Computed values

Within r2SCAN+U, MgMnZr2O5N (space group P31m) (remark: the magnetic order is undecided) is found to have a magnetic moment per atom of 0.13 Bohr magnetons per atom.

Within r²SCAN, C₄Co₄Cu (space group P-3m1) is found to have a density ρ of 6.80 g/cm^3, a decomposition energy ΔEd (compound minus competing phases) of 199 meV atom⁻¹, an atomisation energy per atom of 5.72 eV atom⁻¹ and a density of states at the Fermi energy of 0.40 per eV per atom.

CoN (space group F-43m) was studied in r²SCAN, where its shear elastic modulus equals 55 GPa and its Young's modulus of elasticity equals 151 GPa.

Within r²SCAN, FeScSi (space group Pnma) is found to have a heat of formation of -0.61 eV atom⁻¹.

Within HSEsol, LiInSnSe4 (space group I212121) is found to have a calculated Eg (direct) of 1.92 eV, a calculated band gap including spin-orbit coupling of 1.83 eV, a density ρ of 5.14 g/cm^3 and a decomposition energy ΔEd (compound minus competing phases) of 61 meV atom⁻¹.

Within r2SCAN+rVV10, naphthalene (C₁₀H₈) is found to have a K0 of 11 GPa.

GaMn₃Zr₂ (space group P6₃/mmc) was studied in GGA-PBEsol, where its volume equals 14.3 Å³/atom.

Within r2SCAN+rVV10, HfInS₅Sb (space group Pnma) is found to have a density ρ of 4.88 g/cm^3, a decomposition energy ΔEd (compound minus competing phases) of 54 meV atom⁻¹ and an atomisation energy per atom of 4.41 eV atom⁻¹.

Within HSE, Cr2V2O2(BO4)(PO4) (space group C2) is found to have a calculated VBM–CBM gap of 3.20 eV.

Ca₃O₄Sn (space group R3m) was studied in r²SCAN, where its density ρ equals 4.30 g/cm^3, its decomposition energy ΔEd (compound minus competing phases) equals 146 meV atom⁻¹ and its atomisation energy per atom equals 5.27 eV atom⁻¹.

Within GW (G₀W₀@HSE06), cadmium selenide (space group I432) (start: HSE06) is found to have a calculated VBM–CBM gap of 2.18 eV. Experimentally, CdSe (phase not stated) has a band gap of 1.83 eV (single crystal, 80 K, direct).

Within r²SCAN, InN₃Zn₃ (space group P4₂/nmc) is found to have a volume of 12.8 Å³/atom.

Within r²SCAN, CuIr₇Th₄ (space group R-3m) is found to have a heat of formation of -0.81 eV atom⁻¹.

Mn₂O₆Ti (space group Pmn2₁) was studied in r²SCAN, where its magnetic moment per atom equals 0.00 Bohr magnetons per atom.

N₂SiSr (space group I-42d) was studied in HSE, where its calculated Eg (direct) equals 4.79 eV. Experiment gives N2SiSr (P21/c) an optical gap of 4.2 eV (roughly, at an unstated temperature).

C₂O₆RbSc (space group C2/c) was studied in G0W0 with the Bethe-Salpeter equation (from r2SCAN), where its G0W0-BSE energy of the first direct exciton equals 5.80 eV and its calculated exciton binding energy included in the optical gap equals 1.83 eV.

Within r2SCAN+U+rVV10, BiNiO₆Y₂ (space group P2₁/c) is found to have a magnetic moment per atom of 0.00 Bohr magnetons per atom.

Fe₂MnNi₆O₁₆Si₃ (space group R3m) was studied in r²SCAN, where its heat of formation equals -1.90 eV atom⁻¹.

Cu₂Nb (space group P6/mmm) was studied in r²SCAN, where its K0 equals 182 GPa.

RuTaO4 (space group I41md) was studied in r²SCAN (remark: the magnetic order is undecided), where its magnetic moment per atom equals 0.17 Bohr magnetons per atom.

Co₃Ga₂Ge (0 1 0) (space group Cmmm) was studied in r²SCAN, where its WF equals 4.72 eV.

Within r2SCAN+U, HoCdMnScO6 (space group P-1) is found to have a volume of 11.2 Å³/atom.

Within r²SCAN, B₆CeFeMn (space group Pmmm) is found to have a volume of 9.1 Å³/atom.

Within r²SCAN, Hf₃N₅Sc (space group P-1) is found to have a density ρ of 9.39 g/cm^3 and an atomisation energy per atom of 7.10 eV atom⁻¹.